Simulation summary

Compound	Symmetry	Case	Theory	Result	observed
TiVSi4	F222	-3.6% biaxial strain in the (100) plane, other dimensions held	PET-OMat-S (machine-learned potential)	energy relative to the unstrained cell 50.73 meV/atom; mean in-plane stress, positive in tension -18.28 GPa	-
AlGaN$_{2}$O$_{8}$	C2	-	PBE	volume 11.1 Å³/atom	-
SnSiO$_{4}$	C2	-	MACE-MPA-0 (machine-learned potential)	lowest optical phonon at the zone centre (negative if imaginary) -28.85 cm⁻¹	-
rutile HfO$_{2}$	-	-	GLLB-SC	calculated smallest direct gap 6.891 eV	HfO2 (monoclinic, P21/c): smallest direct gap = 5.61 eV (powder, 300 K, diffuse reflectance)